Computed values

Calculations on tetragonal Al3BN2P2 (P-4m2) with DFT-HSE06 (remark: doubtful) yield a direction-averaged hole mass mh (harmonic mean) of 0.427 m_e.
Calculations on tetragonal TiNb2Mg2 (I4/mmm) with DFT-r2SCAN yield a volume of 18.9 Å³ per atom.
With MS1, we obtain for orthorhombic NiPtRu2 (Pmm2) a DOS within ~0.2 eV of EF of 0.990 states/eV per atom and a Fermi velocity averaged over the Fermi surface of 3.661 10⁵ m/s.
Calculations on tetragonal GaCuMg2Se4 (I-42m) with DSH yield a calculated minimum direct band gap of 2.836 eV.
Calculations on tetragonal BZO (BaZrO3) (I4/mcm) (+1.5% (001) biaxial strain) with DFT-r2SCAN (remark: doubtful) yield a volume of 15.2 Å³ per atom. In the lab, unstrained BaZrO3 (Pm-3m) shows a volume of 14.73 Å³/atom (diffraction).
With DFT-r2SCAN, we obtain for orthorhombic Rh5Ti (Cmmm) (at a pressure of 5 GPa) a DOS within ~0.2 eV of EF of 0.998 states/eV per atom.
With PET-OMAD-S (machine-learned potential), we obtain for antifluorite lithia (under uniaxial strain of +4.5% in the [001] direction) a volume of 8.3 Å³ per atom. Experimentally, unstrained Li2O (Fm-3m) has a volume of 8.22 Å³/atom (diffraction).
Calculations on VTaP2 (Imm2) with DFT-PBEsol yield a DOS within ~0.2 eV of EF of 0.221 states/eV per atom, a Fermi velocity averaged over the Fermi surface of 2.618 10⁵ m/s, a VRH shear modulus G of 120.7 GPa, a VRH-averaged elastic modulus E of 302.5 GPa, a Poisson's ratio (Hill) of 0.253 and an aggregate compressional wave velocity VP of 6.522 km s⁻¹.
Calculations on orthorhombic Ta3TiSi2 (Fmm2) with DFT (LDA) (remark: doubtful: it includes the strain energy of another functional's geometry) yield a ΔEf of -0.63 eV per atom.
Calculations on monoclinic Au2AsPO8 (C2) ([010] axis strained by +3.6%, remaining dimensions unchanged) with DD-RSH-CAM yield a calculated E_gap of 5.35 eV.
Calculations on monoclinic GeNbSi2C3Sn (Cm) with DFT-HSE06 yield a lowest zone-center optical phonon frequency (negative if imaginary) of 125.8 1/cm.
Calculations on 1T-VS2 (P-3m1) (-1.2% uniaxial strain along [11-20]) with r2SCAN-L yield a DOS within ~0.2 eV of EF of 0.399 states/eV per atom, a Fermi velocity averaged over the Fermi surface of 2.391 10⁵ m/s, a spin polarisation in the vicinity of the Fermi level of 19.69 % and a maximum local spin moment of 0.931 μ_B.